When MoAg2O4 (Fd-3m) is measured, the highest zone-centre phonon is 872 cm⁻¹ (powder, 295 K, micro-Raman). With rev-vdW-DF2, we obtain for MoAg2O4 (#227) (remark: without LO-TO splitting) a highest phonon wavenumber at q = 0 (without LO–TO splitting) of 829 cm-1. As measured, SnS2 (P-3m1) has a highest zone-centre phonon of 339 cm⁻¹ (single crystal, room-temperature far-infrared reflectivity). With SCAN, we obtain for 1T-SnS2 (remark: without LO-TO splitting) a highest phonon wavenumber at q = 0 (without LO–TO splitting) of 343 cm-1. With DFT (LDA), we obtain for AlV2C MAX phase (remark: without LO-TO splitting) a highest phonon wavenumber at q = 0 (without LO–TO splitting) of 736 cm-1. Experiment gives PbTe (Fm-3m) a highest zone-centre phonon of 31.69 cm⁻¹ (300 K, zone-centre TO phonon). Calculations on rock-salt PbTe (Fm-3m) with HSE06+D3 (remark: without LO-TO splitting) yield a highest phonon wavenumber at q = 0 (without LO–TO splitting) of 46 cm-1. With revPBE, we obtain for EuKGeS4 (#4) (remark: without LO-TO splitting) a highest phonon wavenumber at q = 0 (without LO–TO splitting) of 380 cm-1. In experiments on FeGdO3 (Pnma), the highest zone-centre phonon is 640.5 cm⁻¹ (powder, 80 K, Raman). With revPBE, we obtain for FeGdO3 (#62) (remark: without LO-TO splitting) a highest phonon wavenumber at q = 0 (without LO–TO splitting) of 534 cm-1. When MgWO4 (P2/c) is measured, the highest zone-centre phonon is 916.8 cm⁻¹ (wolframite, highest Raman-active mode (Ag); infrared modes not listed, Raman spectroscopy). Calculations on wolframite-type MgWO4 (P2/c) with MS2 (remark: without LO-TO splitting) yield a highest phonon wavenumber at q = 0 (without LO–TO splitting) of 920 cm-1. Experimentally, HgTe (zinc blende, F-43m) has a highest zone-centre phonon of 116 cm⁻¹ (film, 1.5 K, resonant Raman scattering). Calculations on HgTe (#216) with vdW-DF-cx (remark: without LO-TO splitting) yield a highest phonon wavenumber at q = 0 (without LO–TO splitting) of 107 cm-1. Experimentally, SnTe (Fm-3m) has a zone-centre TO phonon of 3.2 meV (rock salt, 4 K). Calculations on rock-salt SnTe (Fm-3m) with vdW-DF3-opt2 (remark: too near zero to be told from an imaginary frequency; without LO-TO splitting) yield a highest phonon wavenumber at q = 0 (without LO–TO splitting) of 9 cm-1. Experiment gives NbC (Fm-3m) a zone-centre TO phonon of 17 THz (zone-centre optical mode, TO and LO not distinguished). Calculations on rock-salt NbC (Fm-3m) with r2SCAN+rVV10 (remark: without LO-TO splitting) yield a highest phonon wavenumber at q = 0 (without LO–TO splitting) of 519 cm-1. Measurements on TiSrO3 (Pm-3m) find a highest zone-centre phonon of 546 cm⁻¹ (cubic perovskite, earlier experimental reports). With BEEF-vdW, we obtain for cubic TiSrO3 (#221) (remark: without LO-TO splitting) a highest phonon wavenumber at q = 0 (without LO–TO splitting) of 504 cm-1. With PBEsol, harmonic, on the crystal relaxed again in that, we obtain for orthorhombic FeYO3 (remark: without LO-TO splitting) a highest phonon wavenumber at q = 0 (without LO–TO splitting) of 558 cm-1. In the lab, YbTe (Fm-3m) shows a zone-centre TO phonon of 98 cm⁻¹ (IR). Calculations on YbTe (Fm-3m) with PBE0 (remark: without LO-TO splitting) yield a highest phonon wavenumber at q = 0 (without LO–TO splitting) of 103 cm-1. Measurements on MnF2 (P42/mnm) find a highest zone-centre phonon of 476 cm⁻¹ (rutile, single crystal, 298 K, B2g, highest Raman-active mode; infrared modes not listed, Raman scattering). Calculations on rutile-type MnF2 with SCAN (remark: without LO-TO splitting) yield a highest phonon wavenumber at q = 0 (without LO–TO splitting) of 478 cm-1. Measurements on NaCl (Fm-3m) find a highest zone-centre phonon of 164 cm⁻¹ (film, far-infrared transmission). Calculations on B1 NaCl with vdW-DF2 (remark: without LO-TO splitting) yield a highest phonon wavenumber at q = 0 (without LO–TO splitting) of 163 cm-1. Measurements on Ga2S3 (Cc) find a highest zone-centre phonon of 411 cm⁻¹ (powder, infrared spectroscopy). Calculations on monoclinic Ga2S3 with LAK (remark: without LO-TO splitting) yield a highest phonon wavenumber at q = 0 (without LO–TO splitting) of 406 cm-1. In the lab, KMgF3 (Pm-3m) shows a highest zone-centre phonon of 456.7 cm⁻¹ (single crystal, infrared reflectivity at room temperature). Calculations on perovskite KMgF3 (Pm-3m) with r2SCAN-L (remark: without LO-TO splitting) yield a highest phonon wavenumber at q = 0 (without LO–TO splitting) of 473 cm-1. Measurements on TmTe (Fm-3m) find a zone-centre TO phonon of 115 cm⁻¹ (IR reflectivity). With BLYP, we obtain for NaCl-type TmTe (4f electrons in the valence) (remark: without LO-TO splitting) a highest phonon wavenumber at q = 0 (without LO–TO splitting) of 99 cm-1. Measurements on InSb (F-43m) find a highest zone-centre phonon of 179.6 cm⁻¹ (zincblende, 300 K, polarized micro-Raman). With PBE0, we obtain for zinc-blende InSb (remark: without LO-TO splitting) a highest phonon wavenumber at q = 0 (without LO–TO splitting) of 179 cm-1. In the lab, MnBaO3 (P63mc) shows a highest zone-centre phonon of 660 cm⁻¹ (single crystal, 295 K, Raman). With DFT (PBE), we obtain for MnBaO3 (#186) (remark: without LO-TO splitting) a highest phonon wavenumber at q = 0 (without LO–TO splitting) of 645 cm-1. When AgBr (Fm-3m) is measured, the highest zone-centre phonon is 85 cm⁻¹ (25 K, far-infrared reflection). Calculations on rock-salt AgBr (Fm-3m) with optB86b-vdW (remark: without LO-TO splitting) yield a highest phonon wavenumber at q = 0 (without LO–TO splitting) of 87 cm-1. Measurements on ZrS3 (P21/m) find a highest zone-centre phonon of 530 cm⁻¹ (Raman). Calculations on ZrS3 (P21/m) with vdW-DF3-opt2 (remark: without LO-TO splitting) yield a highest phonon wavenumber at q = 0 (without LO–TO splitting) of 503 cm-1. With r2SCAN+D4, we obtain for CrK2O4 (#62) (remark: without LO-TO splitting) a highest phonon wavenumber at q = 0 (without LO–TO splitting) of 980 cm-1. When Fe2ZnO4 (Fd-3m) is measured, the highest zone-centre phonon is 647 cm⁻¹ (spinel, 300 K, Raman spectroscopy). With DFT (PBE), we obtain for spinel Fe2ZnO4 (remark: without LO-TO splitting) a highest phonon wavenumber at q = 0 (without LO–TO splitting) of 590 cm-1.